DFT results

r2SCAN+rVV10, harmonic predicts that tetragonal SrFrSb (space group P4/nmm, #129) has a lowest zone-centre optical mode frequency calculated with r2SCAN (negative if imaginary) of 31 cm⁻¹, a highest optical phonon frequency at the Gamma point calculated with r2SCAN without LO/TO splitting of 140 cm⁻¹, a lowest phonon frequency at cell-doubling wave vectors from r2SCAN (negative values denote imaginary modes) of 13 cm⁻¹, a frequency of the leading phonon instability in r²SCAN (negative, 0 if no mode is unstable) of 0 cm⁻¹, an upper limit of the r2SCAN phonon spectrum of 154 cm⁻¹ and an average phonon frequency (r2SCAN) of 75 cm⁻¹. r2SCAN+D4, harmonic predicts that CuNbBr6 (space group R-3) has a lowest zone-centre optical mode frequency calculated with r2SCAN (negative if imaginary) of 21 cm⁻¹, a highest optical phonon frequency at the Gamma point calculated with r2SCAN without LO/TO splitting of 222 cm⁻¹, a lowest phonon frequency at cell-doubling wave vectors from r2SCAN (negative values denote imaginary modes) of 32 cm⁻¹, a frequency of the leading phonon instability in r²SCAN (negative, 0 if no mode is unstable) of 0 cm⁻¹, an upper limit of the r2SCAN phonon spectrum of 271 cm⁻¹ and an average phonon frequency (r2SCAN) of 114 cm⁻¹. r2SCAN+rVV10, harmonic predicts that tetragonal lithium fluoroborate (space group I-42m, #121) (remark: relaxed again to a c axis 12% shorter than its try's) has a lowest zone-centre optical mode frequency calculated with r2SCAN (negative if imaginary) of 153 cm⁻¹, a highest optical phonon frequency at the Gamma point calculated with r2SCAN without LO/TO splitting of 1041 cm⁻¹, a lowest phonon frequency at cell-doubling wave vectors from r2SCAN (negative values denote imaginary modes) of 34 cm⁻¹, a frequency of the leading phonon instability in r²SCAN (negative, 0 if no mode is unstable) of -46 cm⁻¹ and an upper limit of the r2SCAN phonon spectrum of 1178 cm⁻¹. r2SCAN, harmonic predicts that rhombohedral TlAtF6 (space group R-3, #148) has a lowest zone-centre optical mode frequency calculated with r2SCAN (negative if imaginary) of 37 cm⁻¹, a highest optical phonon frequency at the Gamma point calculated with r2SCAN without LO/TO splitting of 563 cm⁻¹, a lowest phonon frequency at cell-doubling wave vectors from r2SCAN (negative values denote imaginary modes) of -20 cm⁻¹, a frequency of the leading phonon instability in r²SCAN (negative, 0 if no mode is unstable) of -20 cm⁻¹ and an upper limit of the r2SCAN phonon spectrum of 565 cm⁻¹. r2SCAN, harmonic gives hexagonal GaBeSc (space group P6_3/mmc, #194) a lowest zone-centre optical mode frequency calculated with r2SCAN (negative if imaginary) of -227 cm⁻¹, a highest optical phonon frequency at the Gamma point calculated with r2SCAN without LO/TO splitting of 490 cm⁻¹, a lowest phonon frequency at cell-doubling wave vectors from r2SCAN (negative values denote imaginary modes) of -40 cm⁻¹, a frequency of the leading phonon instability in r²SCAN (negative, 0 if no mode is unstable) of -227 cm⁻¹ and an upper limit of the r2SCAN phonon spectrum of 522 cm⁻¹. r2SCAN+rVV10, harmonic gives CsCuWSe4 (space group I-4) (element: Cs) a lowest zone-centre optical mode frequency calculated with r2SCAN (negative if imaginary) of 49 cm⁻¹, a highest optical phonon frequency at the Gamma point calculated with r2SCAN without LO/TO splitting of 306 cm⁻¹, a lowest phonon frequency at cell-doubling wave vectors from r2SCAN (negative values denote imaginary modes) of 27 cm⁻¹, a frequency of the leading phonon instability in r²SCAN (negative, 0 if no mode is unstable) of 0 cm⁻¹, an upper limit of the r2SCAN phonon spectrum of 317 cm⁻¹ and an average phonon frequency (r2SCAN) of 138 cm⁻¹. r2SCAN+D4, harmonic predicts that Cd(OH)2 (space group P31m) has a lowest zone-centre optical mode frequency calculated with r2SCAN (negative if imaginary) of 63 cm⁻¹, a highest optical phonon frequency at the Gamma point calculated with r2SCAN without LO/TO splitting of 3762 cm⁻¹, a lowest phonon frequency at cell-doubling wave vectors from r2SCAN (negative values denote imaginary modes) of 22 cm⁻¹, a frequency of the leading phonon instability in r²SCAN (negative, 0 if no mode is unstable) of -55 cm⁻¹ and an upper limit of the r2SCAN phonon spectrum of 3763 cm⁻¹. In experiments on Cd(OH)2 (P-3m1), the highest zone-centre phonon is 3607 cm⁻¹ (powder, infrared absorption). r2SCAN+rVV10, harmonic gives hexagonal TaRbTe3 (space group P6_3/mmc, #194) a lowest zone-centre optical mode frequency calculated with r2SCAN (negative if imaginary) of -56 cm⁻¹, a highest optical phonon frequency at the Gamma point calculated with r2SCAN without LO/TO splitting of 186 cm⁻¹, a lowest phonon frequency at cell-doubling wave vectors from r2SCAN (negative values denote imaginary modes) of -53 cm⁻¹, a frequency of the leading phonon instability in r²SCAN (negative, 0 if no mode is unstable) of -56 cm⁻¹ and an upper limit of the r2SCAN phonon spectrum of 186 cm⁻¹.